DFT results

Crystal	Space group	measured	Theory	Atomic volume [A^3/atom]
KLiHgTe2	I-4m2, #119	-	r2SCAN+rVV10	30.4
Th6Cd23	Fm-3m, #225	-	DFT (r2SCAN)	23.8
ZrNbAg	P4/nmm, #129	-	DFT (r2SCAN)	19.2
Ca2VO4	Fd-3m, #227	-	hybrid DFT (HSE06)	13.2
LiGdCl4	I41/a	volume 22.91 Å³/atom (diffraction)	r2SCAN+rVV10	22.6
Hg3GeO4	P1, #1	-	r2SCANh	18.7
In5As3Se3	Cm, #8	-	r2SCAN+rVV10	28.6
La2SiP	Cmcm	-	DFT (r2SCAN)	27.4
Cu2HgSiS4	I-42m, #121	-	r2SCAN+rVV10	18.9
PbMg(CO3)2	R-3	-	r2SCAN+rVV10	11.4
Y4Zn2O	C2/m, #12	-	DFT (r2SCAN)	21.8
Ba2Cu3Sn5	Ibam, #72	-	DFT (r2SCAN)	25.0
Al2Se3	Cc, #9	volume 24.63 Å³/atom (diffraction)	hybrid DFT (HSE06)	25.4
Mg2B	Fm-3m, #225	-	DFT (r2SCAN)	16.1
KBaAg2Te4	I4mm, #107	-	r2SCAN+rVV10	30.7
PrGa4	Imma	-	DFT (r2SCAN)	20.0
ordered K0.8Na0.2TaO3	Pmm2, #25	-	r2SCANh	12.5
palmierite-type Sr3V2O8	-	volume 14.10 Å³/atom (diffraction)	DFT (r2SCAN)	14.1
MgPtO3	R3c, #161	-	DFT (r2SCAN)	10.5
SrGa2O4	P21/m, #11	SrGa2O4 (P21/c): volume 14.42 Å³/atom (diffraction)	DFT (r2SCAN)	12.2
PdCu5Al2	P4/mmm, #123	-	DFT (r2SCAN)	12.5
Na5Pd2Tl5	R-3m, #166	-	DFT (r2SCAN)	23.9
CaIrSi3	I4mm	-	DFT (r2SCAN)	17.3
NaZn2GaTe4	I-42m, #121	-	DFT (r2SCAN)	31.2
Na2O	Fm-3m, #225	volume 14.25 Å³/atom (diffraction)	r2SCAN0	13.5
Cu2MgGeTeSe3	Cm, #8	-	DFT (r2SCAN)	23.9
Tl2SiSe3	P-1, #2	-	DFT (r2SCAN)	30.0
HfTi5C3	C2/m, #12	-	DFT (r2SCAN)	13.7
Ba3ZnO4	R-3c, #167	-	r2SCANh	18.6
MgRh2P	Pnma, #62	-	DFT (r2SCAN)	14.3
AgZn3V4O12	R-3, #148	-	r2SCAN+U	9.9
Sc4GeS3	I4/mmm	-	DFT (r2SCAN)	18.5